Simulation summary

compound & space group & method & result & experimental value \\
\hline
lanthanum scandium indium telluride (LaSc$_{2}$In$_{3}$Te$_{6}$) & Cm, no. 8 & DFT (r2SCAN) & highest phonon frequency at q = 0 for the cell used in the calculation 213.6 cm⁻¹; ΔE$_{mix}$ vs. R3m ScInTe$_{2}$ and R3m LaInTe$_{2}$ 11.99 meV atom⁻¹ & - \\
strontium orthoplumbate & Pbam, no. 55 & GW (G0W0 from PBEsol) & calculated bandgap energy 2.47 eV & band gap 1.75 eV (orthorhombic Pbam, powder, 300 K, UV-Vis diffuse reflectance) \\